Calculated properties

monoclinic SnLiNaO₃ (C2/m, monoclinic), 119Sn Mössbauer resonance; DFT-r2SCAN; δ(Sn) relative to CaSnO₃ or SnO₂: 0.23 mm/s; nuclear quadrupole splitting of Sn: -0.32 mm/s; V_zz at the Sn nucleus: 3.74 ×10²¹ V/m²; electric field gradient asymmetry η at the tin nucleus: 0.41
hexagonal Gd₂RbCsTe₄ (P6̄m2, hexagonal); r2SCAN+rVV10; V_zz at the Cs nucleus: -10.8 ×10²¹ V/m²; electric field gradient asymmetry η at the cesium nucleus: 0.00; Cs quadrupolar coupling constant C_Q (absolute value): 0.892 MHz; highest NQR transition frequency for Cs: 0.191 MHz; V_zz at the Rb nucleus: -3.81 ×10²¹ V/m²; electric field gradient asymmetry η at the rubidium nucleus: 0.00
tetragonal Ga₂CuPdLa (P4/nmm, tetragonal); DFT-r2SCAN; optical dielectric constant (real part, 633 nm): -9.6; imaginary permittivity ε″ at 633 nm: 14
monoclinic Bi₂AcNa₃S₆ (C2/m, monoclinic); r2SCAN shifted to the HSE06 gap + spin-orbit coupling; n(0): 2.71; ion-clamped dielectric constant: 7.32; refractive index at a wavelength of 589 nm: 3.09; optical birefringence (λ → ∞): 0.175; double refraction for 589 nm light: 0.280; direct absorption onset at α = 1 μm⁻¹: 2.44 eV
Mn2NiGaN (P4/mmm); DFT-r2SCAN (remark: metallic, and in good metals electrons carry most of the heat); K/μ: 2.26; compressional wave velocity: 5.67 km s⁻¹; speed of sound (transverse waves): 2.99 km s⁻¹; v_m: 3.34 km s⁻¹; Debye temperature: 438 K; minimum lattice contribution to the thermal conductivity: 1.3 W/m·K
orthorhombic Al₂Pt₂Rh (Cmmm, orthorhombic); DFT-r2SCAN (remark: elastically unstable); second-order elastic constant C44: -3.3 GPa; second-order elastic constant C55: 82.1 GPa; second-order elastic constant C66: 45.9 GPa
monoclinic AgCl₄F (C2/c, monoclinic); r2SCAN+rVV10; Ag 4d orbital occupancy per atom: 9.9; barycentre of the filled part of the Ag 4d band referenced to the valence band edge E_v: -1.56 eV; Cl 3p orbital occupancy per atom: 4.9; barycentre of the filled part of the Cl 3p band referenced to the valence band edge E_v: -3.30 eV; F 2p orbital occupancy per atom: 5.6; barycentre of the filled part of the F 2p band referenced to the valence band edge E_v: -3.44 eV
Y5Pd4Ga (P4/mmm); DFT-r2SCAN; B_0: 90 GPa
monoclinic FeYBa₂O₅ (P2₁/c, monoclinic); r2SCAN+U; second-order elastic constant C46: 1.1 GPa
tetragonal Co₂EuAs₂ (I4/mmm, tetragonal); DFT-r2SCAN; d ln μ/d ln V of the magnetic moment μ: 0.18; inverse volume compressibility: 81.3 GPa [expt.: bulk modulus = 48 GPa (powder, synchrotron XRD in a diamond anvil cell)]
monoclinic Zn₂Sr₃Sb₄ (C2/m, monoclinic); r2SCAN+rVV10; absorptive part of the interband relative permittivity at 0.5 eV: 2.1; absorptive part of the interband relative permittivity at 0.75 eV: 1.6; absorptive part of the interband relative permittivity at 1 eV: 2.1; absorptive part of the interband relative permittivity at 1.25 eV: 2.5; absorptive part of the interband relative permittivity at 1.5 eV: 2.7; absorptive part of the interband relative permittivity at 2 eV: 5.7
rhombohedral Mg₂SBr₂ (R3̄m, rhombohedral); r2SCAN+rVV10; convex hull distance ΔE_hull: 8 meV/atom; crystal binding energy relative to isolated atoms: 3.63 eV/atom; calculated density: 3.53 g/cm^3
rhombohedral Pd₆Y₂B (R3̄m, rhombohedral); DFT-r2SCAN; C_abs/V of a small sphere in water (400–700 nm): 13 μm²/μm³; C_abs/V of a small sphere in water (700–1350 nm): 5.7 μm²/μm³
orthorhombic CaSn₂O₁₀P₂ (Fddd, orthorhombic); DFT-r2SCAN; V_zz at the P nucleus: 0.88 ×10²¹ V/m²; electric field gradient asymmetry η at the phosphorus nucleus: 0.39
triclinic C₁₃H₁₅Cl₂NO₂ (P1̄, triclinic); r2SCAN+rVV10; second-order elastic constant C44: 1.6 GPa; second-order elastic constant C55: 4.2 GPa; second-order elastic constant C66: 3.6 GPa; second-order elastic constant C14: 1.7 GPa; second-order elastic constant C15: 0.3 GPa; second-order elastic constant C16: -0.7 GPa
triclinic Mo₂ZnO₄ (P1̄, triclinic); r2SCAN+U; hole effective mass along a: 0.36 m₀; effective mass of holes at 9° to the ab-plane normal: 11 m₀; hole effective mass along b*: 27 m₀
PaVSiO6 (P312); DFT-r2SCAN; largest spin magnetic moment in an atom-centered sphere: 1.44 μB
orthorhombic Cu₁₇Ca₇O₂₄ (Pmm2, orthorhombic); r2SCAN+U; V/N: 11.8 Å³ per atom
rhombohedral Sr₂RbAtO₆ (R3̄, rhombohedral); r2SCAN shifted to the HSE06 gap; direct absorption onset at α = 1 μm⁻¹: 3.50 eV; calculated absorption onset relative to the band gap: 0.53 eV; direct absorption onset at α = 10 μm⁻¹: 4.15 eV; coefficient of direct absorption for 589 nm light: 0.00 per μm; ideal solar conversion efficiency of a 0.5 micron thick PV cell without phonon-assisted absorption: 1.2 %
hexagonal Rh₉Y₃Si₂Sb₃ (P6̄2m, hexagonal); DFT-r2SCAN; ΔH_f: -0.89 eV/atom
monoclinic Au₄Ca₃Sb₂ (C2/m, monoclinic); DFT-r2SCAN; ρλ product along the least favorable axis: 372 ×10⁻¹⁶ Ω m²
La7PtBr12 (R-3); r2SCAN+rVV10; free-carrier plasma frequency: 1.04 eV; root-mean-square Fermi velocity: 2.75 ×10⁵ m/s; product of resistivity and mean free path: 128 ×10⁻¹⁶ Ω m²; minimum unscreened plasma frequency: 0.26 eV; largest intraband plasma frequency: 1.77 eV; product of resistivity and electron mean free path along the most favourable axis: 45.2 ×10⁻¹⁶ Ω m²
triclinic YAsSe₄ (P1̄, triclinic); r2SCAN+rVV10; calculated band gap E_g: 0.80 eV
trigonal Mo₂InLaO₈ (P3̄m1, trigonal); r2SCAN+U; In 5p orbital occupancy per atom: 0.4; barycentre of the filled part of the In 5p band referenced to the valence band edge E_v: -3.21 eV; Mo 4d orbital occupancy per atom: 3.4; barycentre of the filled part of the Mo 4d band referenced to the valence band edge E_v: -4.26 eV; O 2p orbital occupancy per atom: 4.7; barycentre of the filled part of the O 2p band referenced to the valence band edge E_v: -2.61 eV
tetragonal Pt₂Ti₂La (I4/mmm, tetragonal); DFT-r2SCAN; Pt 5d orbital occupancy per atom: 8.8; platinum 5d band centre (filled states only, Fermi level at zero): -4.36 eV
trigonal RhGeSbO₆ (P3̄1c, trigonal); r2SCAN shifted to the HSE06 gap; n(0): 2.23; ion-clamped dielectric constant: 4.97; refractive index at a wavelength of 589 nm: 2.32; optical birefringence (λ → ∞): 0.048; double refraction for 589 nm light: 0.036; ν_d: 16
orthorhombic Ni₆Fe₂Cr (Fmmm, orthorhombic); DFT-r2SCAN; Cr 3d partial density of states at the Fermi level per eV per Cr atom: 0.68; Fe 3d partial density of states at the Fermi level per eV per Fe atom: 0.69; Ni 3d partial density of states at the Fermi level per eV per Ni atom: 0.64
triclinic Mn₈Sr₁₃O₃₀ (P1̄, triclinic); r2SCAN+U; hole effective density of states (Nv) at 300 K: 8.7e+20 cm^-3; energy offset ΔE to the next same-spin valence band: 0.00 eV; absolute energy difference between the majority- and minority-spin VBMs: 0.01 eV
orthorhombic PtZr₅ (Cmmm, orthorhombic); DFT-r2SCAN; average Bader charge of Zr: 0.47 e; average Bader charge of Pt: -2.35 e
monoclinic Rb₂NaZn₂H₅C₄O₁₄ (P2₁/c, monoclinic); r2SCAN+rVV10; calculated band gap E_g: 4.93 eV
orthorhombic Ag₂SF (Imma, orthorhombic); DFT-r2SCAN; absorptive part of the interband relative permittivity at 3 eV: 1.7; absorptive part of the interband relative permittivity at 5 eV: 5.2
Fe2CoZnN (P4/mmm); DFT-r2SCAN; ρλ product along the least favorable axis: 19.5 ×10⁻¹⁶ Ω m²; transport spin polarisation: 16 %